First-principles data

Task: estimate the GGA-PBE result for the (1 1 0) facet of Ba₂ZnMoO₆ in Fm3̄m (5.8 Å slab).
Answer: ionisation energy 5.3 eV

Q: What does HSE06@PBE give for the (0 1 0) facet of CdHgZnS₃ in Cm (8.1 Å slab)?
A: The ionisation energy is 6.6 eV.

Q: What does HSE06 hybrid DFT give for the (112̄0) facet of ordered Mg₀.₅Zn₀.₅O in P3m1 (8.2 Å slab)?
A: The ionisation energy is 6.8 eV.

Q: What does HSE06@PBE give for the (112̄0) facet of Cs₄CdAsP in R3m (15.5 Å slab)?
A: The ionisation energy is 2.7 eV.

Task: estimate the DFT-LDA result for a 2D slab of monoclinic indium monoselenide in C2/m (1 monolayer).
Answer: ionisation energy 5.6 eV

Task: estimate the GGA-PBE result for the (0 1 0) facet of gold(III) oxide in Fdd2 (12.8 Å slab).
Answer: ionisation energy 6.6 eV

Q: What does GGA-PBEsol give for the (1 0 0) facet of ordered MgSn₀.₅Si₀.₅N₂ in I4̄ (4.7 Å slab)?
A: The ionisation energy is 4.4 eV.

Q: What does vdW-DF-cx give for a 2D slab of WSSe in P3̄m1 (1 monolayer) (remark: doubtful)?
A: The ionisation energy is 5.2 eV.

Task: estimate the PBE0@PBE result for the (010) surface of RbYCdAs2 in Cmc21 (15.0 Å film).
Answer: ionisation energy 4.2 eV

Task: estimate the HSE06@PBE result for a 2D slab of 2H β-gallium selenide (1 monolayer).
Answer: ionisation energy 6.3 eV
In experiments on GaSe (P-6m2), the ionisation energy is 5.4 eV (ultraviolet photoemission in ultrahigh vacuum).

Q: What does HSE06@PBE give for the (111) surface of fluorite CdF2 in Fm-3m (6.2 Å film)?
A: The ionisation energy is 9.9 eV.
In experiments on CdF2 (Fm-3m), the ionisation energy is 11.7 eV (photoemission threshold, Ar-sputtered and annealed surface, UPS).

Task: estimate the HSE06 hybrid DFT result for a neutral V_{Se} center in a sheet of Zr₃S₄Se₂ (27-atom host supercell) (remark: doubtful).
Answer: ionisation energy 5.1 eV

Task: estimate the GGA-PBEsol result for the (1 1 0) facet of gallium antimonide-I (4.3 Å slab).
Answer: ionisation energy 4.8 eV
Experimentally, the (110) surface of GaSb (F-43m) has an ionisation energy of 4.91 eV ((110) face).

Task: estimate the DFT-LDA result for the (1 1 0) facet of thortveitite (scandium disilicate) (15.2 Å slab).
Answer: ionisation energy 7.6 eV

Task: estimate the GGA-PBE result for the (101̄0) facet of wurtzite boron nitride (13.2 Å slab).
Answer: ionisation energy 6.4 eV

Q: What does HSE06@PBE give for the (010) surface of Li2HfO3 in C2/c (8.9 Å film)?
A: The ionisation energy is 6.8 eV.

Task: estimate the DFT-LDA result for a 2D slab of Sn₃SeS₅ in R3 (1 monolayer) (remark: doubtful).
Answer: ionisation energy 6.7 eV

Task: estimate the GGA-PBEsol result for the (112̄0) facet of ordered In₀.₄Al₀.₆Sb in R3m (4.5 Å slab).
Answer: ionisation energy 5.0 eV

Q: What does HSE06@PBE give for a sheet of Mo2S3Se (remark: doubtful)?
A: The ionisation energy is 6.1 eV.

Task: estimate the HSE06 hybrid DFT result for a (110) thin film of aluminum phosphide (thickness ≈ 8 Å, As substituted for the outermost P).
Answer: ionisation energy 6.0 eV

Task: estimate the HSE06 hybrid DFT result for a 2D slab of ordered BiSbS₁.₅Te₁.₅ (remark: doubtful).
Answer: ionisation energy 5.8 eV

Q: What does GGA-PBE give for the (0 1 0) facet of H-lanthanum borate (10.3 Å slab)?
A: The ionisation energy is 6.4 eV.

Q: What does GGA-PBEsol give for a (11-20) film of KCaCO3F (about 8 Å thick)?
A: The ionisation energy is 5.8 eV.

Task: estimate the PBE+D3(BJ) result for a sheet of AlB3N2P2 in Cm (2 layers) (remark: doubtful).
Answer: ionisation energy 5.3 eV